| formula | symmetry | functional | volume per atom [Å³/atom] | experiment |
|---|---|---|---|---|
| BaCd₂V₂O₈ | I4₁/acd | r2SCAN+U | 14.5 | - |
| Rb₃U₄O₁₂ | Im3̄m | DFT-r2SCAN | 16.6 | - |
| BiTeO₄ | Cc | DFT-r2SCAN | 14.0 | - |
| Cd₂TeS | Pmc2₁ | r2SCAN+rVV10 | 29.5 | - |
| CaMgZn | Amm2 | DFT-r2SCAN | 23.7 | - |
| HfCoSi | Pnma | DFT-r2SCAN | 14.3 | - |
| CaLaAlO4 | I4mm | r2SCAN+rVV10 | 12.0 | - |
| TaTe5 | Cmcm | r2SCAN+rVV10 | 31.5 | - |
| Bi₁₂Sc₁₁InO₄₈ | C2 | HSEsol | 12.2 | - |
| Rh₆AgIn₅ | Cmmm | DFT-r2SCAN | 16.2 | - |
| Mg31Ru32PbP32 | Cm | DFT-r2SCAN | 14.7 | - |
| Sc₃CrO₆ | R3̄ | DFT-HSE06 | 11.3 | - |
| CaMnSi₂O₆ | C2/c | r2SCAN+U | 11.6 | volume = 11.65 Å³/atom (diffraction) |
| Y₃CuSn₂ | Pnma | r2SCAN+rVV10 | 25.7 | - |
| GdPd | Cmcm | DFT-r2SCAN | 22.9 | volume = 22.41 Å³/atom (diffraction) |
| In4As3P | Pmm2 | DFT-r2SCAN | 27.8 | - |